{"formula": "Lu₂MgS₄ thiospinel", "xc": "DFT-r2SCAN", "density [g/cm³]": 5.09, "energy above competing phases [meV/atom]": -13, "cohesive energy [eV/atom]": 5.32}
{"formula": "monoclinic WSbO₅F", "sg": "Cc", "case": "temperature: 1200", "xc": "PET-MAD corrected by r2SCAN", "mean linear thermal expansion from 300 K to 1200 K in dynamics under a potential corrected by DFT [10⁻⁶/K]": 4.4, "largest less least expansion among the cell's axes, from 300 K to 1200 K, in dynamics under a potential corrected by DFT [10⁻⁶/K]": 6.3, "size of the mean linear thermal expansion from 300 to 1200 K [10⁻⁶/K]": 4.4}
{"formula": "elpasolite Rb₂NaAlF₆", "xc": "DFT-r2SCAN", "shear modulus [GPa]": 30, "Young's modulus [GPa]": 75}
{"formula": "CsCl-type manganese monoxide", "xc": "r2SCAN+U", "magnetic moment [μB per atom]": 0.0}
{"formula": "(Se2S6)(I2)", "sg": "C2/c", "xc": "r2SCAN+rVV10", "formation energy [eV per atom]": 0.0}
{"formula": "rhombohedral KMg₄Sb₃", "sg": "R3̄m", "xc": "DFT-r2SCAN", "density [g/cm³]": 3.42, "energy above competing phases [meV/atom]": -2, "cohesive energy [eV/atom]": 2.52}
{"formula": "RbPaN2", "sg": "Imma", "case": "no spin", "xc": "DFT-r2SCAN", "formation energy [eV per atom]": -1.2}
{"formula": "tetragonal Rb₂CuAuSe₄", "sg": "P4₂/mnm", "xc": "DFT-r2SCAN", "magnetic moment [μB per atom]": 0.0}
{"formula": "rhombohedral Ca₃Ge₂O₄Te₃", "sg": "R3m", "xc": "DD-r2SCANH with spin-orbit coupling", "theoretical band gap [eV]": 2.7}
{"formula": "KY(SO4)2", "sg": "C2/m", "xc": "DFT-HSE06", "formation energy [eV per atom]": -2.2}
{"formula": "tetragonal VSiB", "sg": "I4₁/amd", "xc": "DFT-r2SCAN", "volume [Å³ per atom]": 10}
{"formula": "PaSiO4", "sg": "I41/amd", "xc": "DFT-r2SCAN", "volume [Å³ per atom]": 13}
{"formula": "LiLu5Ti2O12", "sg": "P-1", "xc": "r2SCANh", "volume [Å³ per atom]": 11}
{"formula": "trigonal Ce₂ScCo₆", "sg": "P3̄m1", "xc": "DFT-PBE", "largest atomic moment [μB]": 0.92, "magnetisation [T]": 0.22, "size of the spin polarisation at Fermi level [%]": 35, "lead of parallel spins over the best other order [meV per magnetic atom]": 2}
{"formula": "Na4O(N3)2", "sg": "Cmce", "xc": "DFT-HSE06", "theoretical least direct gap [eV]": 3.95}
{"formula": "FeThI5Cl", "sg": "P1", "xc": "r2SCAN+U", "volume [Å³ per atom]": 42}
{"formula": "tetragonal Ce₃Ti₂N₆", "sg": "I4/mmm", "xc": "DFT-r2SCAN", "magnetic moment [μB per atom]": 0.0}
{"formula": "Cs2NaCoF6", "sg": "R-3m", "xc": "r2SCAN+U", "formation energy [eV per atom]": -2.8}
{"formula": "hexagonal LiNp₃Sb₅", "sg": "P6₃/mcm", "xc": "r2SCAN+rVV10", "remark": "the magnetic order is undecided", "magnetic moment [μB per atom]": 0.4}
{"formula": "B-Nb2O5", "sg": "C2/c", "xc": "DFT-HSE06", "magnetic moment [μB per atom]": 0.0}
{"formula": "orthorhombic Ni₁₉O₂₁", "sg": "Immm", "xc": "r2SCAN+U", "remark": "the magnetic order is undecided", "magnetic moment [μB per atom]": 0.0}
{"formula": "monoclinic TlInSnS₄", "sg": "P2/m", "xc": "DFT-HSE06", "theoretical band gap [eV]": 1.8, "experiment": "TlInSnS4 (hexagonal): band gap = 1.8 eV"}
{"formula": "tetragonal LiAlSiO₄", "sg": "I4̄", "xc": "DFT-r2SCAN", "formation energy [eV per atom]": -3.0, "experiment": "LiAlSiO4 (eucryptite): formation enthalpy = -3.141 eV/atom (298 K)"}
{"formula": "monoclinic Mo₂I₃Cl₃", "sg": "Cc", "xc": "DFT-r2SCAN", "formation energy [eV per atom]": -0.8}
{"formula": "monoclinic Rb₂O₉", "sg": "C2", "xc": "DFT-r2SCAN", "density [g/cm³]": 2.67, "energy above competing phases [meV/atom]": 185, "cohesive energy [eV/atom]": 2.80}
{"formula": "ThIrSi", "sg": "P63/mmc", "xc": "DFT-r2SCAN", "volume [Å³ per atom]": 21}
{"formula": "orthorhombic AgNO₂ (silver nitrite)", "sg": "Imm2", "xc": "r2SCAN+rVV10", "volume [Å³ per atom]": 13, "experiment": "volume = 14.10 Å³/atom (diffraction)"}
{"formula": "triclinic Hg₉O₈F₂", "sg": "P1̄", "case": "nonmagnetic calculation", "xc": "r2SCAN+D4", "density [g/cm³]": 10.03}
{"formula": "rhombohedral Bi₂FeTe₄", "sg": "R3̄m", "xc": "r2SCAN+rVV10", "magnetic moment [μB per atom]": 0.0}
{"formula": "orthorhombic FeCl₂ (iron(II) chloride)", "sg": "C222₁", "xc": "DFT-PBE", "formation energy [eV per atom]": -0.7, "experiment": "FeCl2 (lawrencite, R-3m): formation enthalpy = -341.7 kJ/mol, or -1.18 eV/atom (298.15 K)"}
{"formula": "trigonal Li₂LuYTe₄", "sg": "P3̄m1", "xc": "DFT-HSE06", "theoretical least direct gap [eV]": 2.50}
{"formula": "EuSi2", "sg": "I41/amd", "xc": "DFT-r2SCAN", "volume [Å³ per atom]": 21, "experiment": "EuSi2 (P6/mmm): volume = 21.24 Å³/atom (diffraction)"}